Simulation summary

With r2SCAN+D3(BJ), we obtain for a Ti4Nb3(110) slab (space group I4/mmm) (t_film = 6.9 Å) a theoretical band gap of 0.00 eV.
Calculations on VAgAl2 (space group P4/mmm) with r2SCAN+D3(BJ)-ATM yield a theoretical band gap of 0.00 eV.
Calculations on MgAl2HfO6 (space group R3) with r²SCAN yield a theoretical band gap of 5.94 eV.
Calculations on a Sn3TeSe3(001) slab (space group P21/m) (t_film = 11.6 Å) with SOGGA yield a theoretical band gap of 0.00 eV.
With HSE, we obtain for a PtCu8(001) slab (space group I4/mmm) (t_film = 7.3 Å) a theoretical band gap of 0.00 eV.
With HSE, we obtain for a WTiSiGe3(100) slab (space group C2) (t_film = 8.4 Å) a theoretical band gap of 0.00 eV.
Calculations on a Mg3Rh2Zn4(100) slab (space group C2/m) (t_film = 12.5 Å) with GGA-PBEsol yield a theoretical band gap of 0.00 eV.
With TASK, we obtain for a CeCuOTe(100) slab (space group P4/nmm) (t_film = 8.1 Å) a theoretical band gap of 0.34 eV.
Calculations on a super-Cmcm InSb(110) slab (t_film = 13.0 Å) with DFT-LDA yield a theoretical band gap of 0.00 eV. As measured, bulk InSb (zincblende, F-43m) has a band gap of 0.17 eV (300 K).
Calculations on a La2Zr3Zn2(11-20) slab (space group R3m) (t_film = 7.6 Å) with HSE yield a theoretical band gap of 0.00 eV.
Calculations on an AuCu8(101) slab (space group I4/mmm) (t_film = 9.9 Å) with r2SCAN+SOC yield a theoretical band gap of 0.00 eV.
With HSE, we obtain for a K2Po(111) slab (space group Fm-3m) (t_film = 9.6 Å) a theoretical band gap of 2.31 eV.
With DFT-LDA, we obtain for a RbAu3Si(11-20) slab (space group R3m) (t_film = 13.6 Å) a theoretical band gap of 0.00 eV.
With HSE, we obtain for a two-dimensional (2D) nanosheet of Ge6SnSe8 (space group R-3) (1L) a theoretical band gap of 1.37 eV.
With r2SCAN+SOC, we obtain for the (10-10) surface of Sr6Rh2Ag (space group P-31m) (12.7 Å film) a theoretical band gap of 0.00 eV.
With HISS, we obtain for Ba6Ru2N6O (space group R-3) (remark: doubtful) a theoretical band gap of 1.24 eV.
With r²SCAN, we obtain for a Sc2PdZn6(110) slab (space group C2/m) (t_film = 9.5 Å) a theoretical band gap of 0.00 eV.
Calculations on a BaMgSi(010) slab (space group Pnma) (t_film = 7.1 Å) with HISS+SOC yield a theoretical band gap of 0.20 eV.
With r²SCAN, we obtain for a Pd3Te2(100) slab (space group Cmcm) (t_film = 7.8 Å) a theoretical band gap of 0.00 eV.
Calculations on a CoGaGe(110) slab (space group F-43m) (t_film = 9.8 Å) with GGA-PBEsol yield a theoretical band gap of 0.00 eV.
With GGA-PBEsol, we obtain for a Rb2ZrCl4Br2(101) slab (space group I4/m) (t_film = 6.0 Å) a theoretical band gap of 3.33 eV. In the lab, bulk Rb2ZrCl4Br2 (alloy, Fm-3m) shows an optical gap of 3.78 eV (optical band gap).
Calculations on a Sn2Te5(100) slab (space group C2/m) (t_film = 11.7 Å) with HSE yield a theoretical band gap of 1.35 eV.
With GGA-PBEsol, we obtain for a Pt2NiGe4(11-20) slab (space group R-3m) (t_film = 5.9 Å) a theoretical band gap of 0.00 eV.
With SG4, we obtain for rhombohedral MoS2 a theoretical band gap of 0.92 eV.
With r²SCAN, we obtain for the (001) surface of Nb6Mo5Al (space group Immm) (13.6 Å film) a theoretical band gap of 0.00 eV.
Calculations on the (100) surface of Mg2C3 (space group C2/m) (18.6 Å film) with mBEEF yield a theoretical band gap of 1.14 eV.
With r²SCAN, we obtain for SrCaSeS3 (space group Aem2) a theoretical band gap of 1.27 eV.
With HSE, we obtain for a NbRhAl2(110) slab (space group P4/mmm) (t_film = 4.1 Å) a theoretical band gap of 0.00 eV.
Calculations on a Sr2PdAg(110) slab (space group Fm-3m) (t_film = 10.6 Å) with r²SCAN yield a theoretical band gap of 0.00 eV.
Calculations on a V2WFe(110) slab (space group Fm-3m) (t_film = 6.2 Å) with DFT-LDA (remark: doubtful) yield a theoretical band gap of 0.00 eV.
With HSE, we obtain for VC (space group P-6m2) a theoretical band gap of 0.00 eV. Experiment gives VC (NaCl type, Fm-3m) a band gap of 0 eV (a metal, no gap).
Calculations on a (100) surface slab of Pd8Ag (parent-cubic {110} orientation, thickness of about 8 Å, with replacement of the outermost palladium by gold) with MVS yield a theoretical band gap of 0.00 eV.